{"formula": "GaAlCuTi6", "sg": "P-6", "xc": "DFT-PBEsol", "K_0 [GPa]": 130}
{"formula": "In2Zn3Se6", "sg": "R3", "xc": "PET-OMat-S+D3(BJ) (machine-learned potential)", "K_0 [GPa]": 42}
{"formula": "La2C2N4ClF", "sg": "Pm", "xc": "optPBE-vdW", "K_0 [GPa]": 75}
{"formula": "cesium lead iodide dibromide", "sg": "Cmc2_1", "xc": "DFT-PBEsol", "K_0 [GPa]": 16}
{"formula": "MoTlOI4", "sg": "C2", "xc": "rVV10", "remark": "not the ground state", "K_0 [GPa]": 19}
{"formula": "CdZn5S5Se", "sg": "P2", "xc": "Stillinger-Weber (force field)", "K_0 [GPa]": 81}
{"formula": "Hf4C2SbAs", "sg": "P-6m2", "xc": "PET-MAD-S 1.6 (machine-learned potential)", "K_0 [GPa]": 151}
{"formula": "AlZnAg2Y4", "sg": "R-3m", "xc": "DFT-PBEsol", "K_0 [GPa]": 71}
{"formula": "InMgBa4", "sg": "P4/mmm", "xc": "PET-MAD-S 1.6 (machine-learned potential)", "K_0 [GPa]": 13}
{"formula": "KCaClBr2", "sg": "Cmcm", "xc": "DFT-PBEsol", "K_0 [GPa]": 22}
{"formula": "CrMoAs3P", "sg": "Cm", "xc": "PET-OMat-S (machine-learned potential)", "K_0 [GPa]": 125}
{"formula": "Ca2O2Cl3", "sg": "C2/m", "xc": "DFT-PBEsol", "K_0 [GPa]": 18}
{"formula": "Ga2Y2I5Cl3", "sg": "P1", "xc": "rVV10", "K_0 [GPa]": 13}
{"formula": "NbTa3Zn2N8", "sg": "R-3m", "xc": "MACE-MPA-0 (machine-learned potential)", "K_0 [GPa]": 184}
{"formula": "Ga4PdPtSc2", "sg": "Amm2", "xc": "PET-OMAD-S (machine-learned potential)", "K_0 [GPa]": 117}
{"formula": "AgScSrSSe2", "sg": "Cmcm", "xc": "PET-OMat-S (machine-learned potential)", "K_0 [GPa]": 51}
{"formula": "AlCuAg", "sg": "P2_1/m", "xc": "MACE-MPA-0 (machine-learned potential)", "K_0 [GPa]": 101}
{"formula": "Bi2AuTe", "sg": "R-3m", "xc": "DFT-PBEsol", "remark": "doubtful: it relaxed to a cell whose proportions differ from the given one's by over 8%", "K_0 [GPa]": 66}
{"formula": "Al2SiTe", "sg": "I-42d", "xc": "DFT-PBEsol", "K_0 [GPa]": 57}
{"formula": "rock-salt SnSe", "sg": "Fm-3m", "experiment": "SnSe (GeS-type orthorhombic (Phase I), Pnma): bulk modulus = 39.8 GPa (powder, 300 K, EOS fit to synchrotron XRD P-V data)", "xc": "DFT-PBEsol", "K_0 [GPa]": 55}
{"formula": "AgRh3Pt5", "sg": "Fmm2", "xc": "DFT-r2SCAN", "K_0 [GPa]": 247}
{"formula": "Zr2C", "sg": "P-3m1", "xc": "MACE-MPA-0 (machine-learned potential)", "K_0 [GPa]": 113}
{"formula": "AlGa3N3P", "sg": "R3m", "xc": "DFT-PBEsol", "K_0 [GPa]": 149}
{"formula": "Pt2MnZr", "sg": "I4/mmm", "xc": "DFT-PBEsol", "K_0 [GPa]": 193}
{"formula": "Al4NiPtCu2", "sg": "P4/mmm", "xc": "MACE-MPA-0 (machine-learned potential)", "K_0 [GPa]": 157}
{"formula": "Cd2Mg4YLa", "sg": "P4/mmm", "xc": "vdW-DF2", "K_0 [GPa]": 39}
{"formula": "PdCsBr3", "sg": "C2/m", "xc": "DFT-PBEsol", "K_0 [GPa]": 9}
{"formula": "Ga6TeSe2S3", "sg": "P3m1", "xc": "PET-OMat-S+D3(BJ) (machine-learned potential)", "K_0 [GPa]": 31}
{"formula": "YbAuIn2", "sg": "Cmcm", "xc": "DFT-r2SCAN", "K_0 [GPa]": 71}
{"formula": "ZnNiGeO4", "sg": "Cmcm", "xc": "DFT-PBEsol", "remark": "not the ground state", "K_0 [GPa]": 158}
{"formula": "Ga4In3ScO12", "sg": "C2/m", "xc": "DFT-PBEsol", "K_0 [GPa]": 188}
{"formula": "Cu3Ni4Co5", "sg": "Cm", "xc": "EAM (force field)", "K_0 [GPa]": 159}